Formula  Symmetry  System  experiment  Method  Remark  Computed Eg [eV]
1T-HfS2  P-3m1  -  band gap 1.96 eV  r2SCAN+D3(BJ)  -  1.35
(111)-oriented gamma′-trinickel aluminide surface  Pm-3m  4.1 Å thick film  bulk Ni3Al (Cu3Au type, Pm-3m): band gap 0 eV (a metal, no gap)  optB88-vdW  -  0.00
(11-20)-oriented ThPd2H2 surface  P6/mmm  4.6 Å thick film  -  DFT-r2SCAN  -  0.00
(11-20)-oriented In3AlN4 surface  P3m1  5.1 Å thick film  -  HSE06@PBE  -  1.41
Bi2Sb2STe5  Cm  -  -  DFT-r2SCAN  -  0.24
rock-salt sodium fluoride  -  -  band gap 11.5 eV  HSE06@PBE  -  8.25
chalcopyrite ZnGeP2  I-42d  (110) surface, 7.8 Å film  bulk ZnGeP2 (I-42d): band gap 2.0 eV (single crystal, absorption edge and electroreflectance)  DFT-PBE  -  0.72
(110)-oriented LiNi2Sn surface  Fm-3m  6.4 Å thick film  -  DFT-PBE  -  0.00
S  P3221  -  S (Fddd): band gap 2.65 eV (direct)  PBE+D3(BJ)  doubtful  1.69
As4S3Se3  Cm  sheet, 3 layers  bulk As4S3Se3 (amorphous): optical gap 2.0 eV  PBE0@PBE  -  1.82
(110)-oriented thortveitite-type cadmium pyroarsenate surface  -  11.1 Å thick film  -  PBE+D3  -  1.80
(11-20)-oriented Ru2NiCu surface  R-3m  5.2 Å thick film  -  DFT-PBEsol  -  0.00